We ran r2SCAN on CsLiZnO2 in I-4m2 and found that its lattice constant a is 3.572 Å, its lattice constant c is 11.95 Å, its density is 5.166 g/cm³ and its mean distance to the nearest neighbour is 2.256 Å.
We ran HSE06 on Cd₂Al₂SiGeN₆ in P1, #1 and found that its volume is 11.7 Å³ per atom.
We ran LDA on IBrCl2 in P-1 (remark: doubtful) and found that its mean electron mass is 0.42 electron masses.
When Ta3W2Co in P4/mmm is calculated with PBEsol, the elastic constant C33 is 402.7 GPa, the elastic constant C44 is 66.72 GPa, the Poisson's ratio (Hill average) is 0.356, the longitudinal speed of sound in a polycrystal is 4.597 km/s, the transverse speed of sound in a polycrystal is 2.173 km/s and the elastic Debye temperature is 290.7 K.
When WVN in P2/m, #10 is calculated with PBEsol, the lowest optical phonon at the zone centre (negative if imaginary) is 114.8 cm⁻¹, the electron-phonon coupling constant λ is 0.441 and the electrons' mean free path at 300 K is 3.628 nm.
When Cu₂C in Fm-3m, #225 is calculated with PBEsol+SOC, the lowest optical phonon at the zone centre (negative if imaginary) is 220.5 cm⁻¹.
When YAg₂Zn₂ in I4/mmm, #139 is calculated with r2SCAN, the lattice constant a is 4.100 Å, the lattice constant c is 11.41 Å, the density is 7.537 g/cm³, the mean distance to the nearest neighbour is 2.648 Å, the shortest distance from Ag to its first shell of neighbours is 2.627 Å and the longest distance from Ag to its first shell of neighbours is 2.899 Å.
When Ba₂SrH₃O₃Br₃ in R3, #146 (+2% [11-20] uniaxial strain, lateral dimensions fixed) is calculated with DD-r2SCANH, the calculated band gap is 7.08 eV.
When Mn₂FeCo₃Si₆ in C2/m, #12 is calculated with r2SCAN, the transverse speed of sound in a polycrystal is 3.968 km/s and the elastic Debye temperature is 607.8 K.
We ran r2SCAN on SrCO3 in R3m (+2% uniaxial strain along [1-100]) (remark: without LO-TO splitting) and found that its top optical phonon is 1440 cm⁻¹. In experiments on unstrained SrCO3 (Pnma), the highest zone-centre phonon is 1546 cm⁻¹ (298 K, Raman spectroscopy).
When LiThNS in R-3m, #166 is calculated with PET-MAD-S 1.6 (machine-learned potential), the lowest optical phonon at the zone centre (negative if imaginary) is 86.19 cm⁻¹.
We ran HSE06 on Ca₂AuZn₃ in Cm, #8 and found that its calculated band gap is 0.00 eV.
We ran r2SCAN on CuAu-I ordered InGaAs₂ in P-4m2, #115 and found that its lowest optical phonon at the zone centre (negative if imaginary) is 64.89 cm⁻¹, its mean lattice thermal conductivity at 300 K is 21.58 W/(m K), its lattice thermal conductivity across the c axis at 300 K is 22.02 W/(m K), its lattice thermal conductivity along the c axis at 300 K is 20.71 W/(m K) and its mean lattice thermal conductivity at 300 K with a single isotope of each element is 21.71 W/(m K). Measurements on In0.5Ga0.5As (alloy, F-43m) find a thermal conductivity of 0.05 W/(cm K) (polycrystal, lattice part, minimum of the alloy series).
We ran r2SCAN on bismuth metasilicate in Cmc2₁, #36 (-3% axial strain in the [100] direction) and found that its energy relative to the unstrained cell is 3.907 meV/atom and its uniaxial stress, positive in tension is -2.913 GPa.
We ran HSE06 on Sn₃GeSe₄ in Cm, #8 (under 0.5 GPa) and found that its calculated smallest direct gap is 1.336 eV.
We ran PBEsol on SrLaCuIn in F-43m, #216 and found that its bulk modulus is 44 GPa.